First-principles data

- tetragonal Cs4ICl3 (#123): r²SCAN+rVV10 bulk modulus 19 GPa
- orthorhombic magnesium zinc platinum oxide (MgZn3Pt2O8) (#35): r2SCAN bulk modulus 167 GPa
- orthorhombic barium magnesium oxide (BaMgO2) (#63): r2SCAN bulk modulus 94 GPa
- ScHfZrCo3Si3 (Pna21): r2SCAN bulk modulus 155 GPa
- Nb (Im-3m): r2SCAN bulk modulus 176 GPa; vs lab value: bulk modulus = 171 GPa (isothermal, diamond anvil cell XRD)
- CaTe (P63/mmc): r2SCAN bulk modulus 31 GPa; vs lab value: CaTe (Fm-3m): bulk modulus = 42 GPa (powder)
- Na7O2(PO4) (Cc): PBEsol bulk modulus 44 GPa
- tetragonal samarium dysprosium gold antimonide (Sm2DyAu3Sb4) (#122): r2SCAN bulk modulus 86 GPa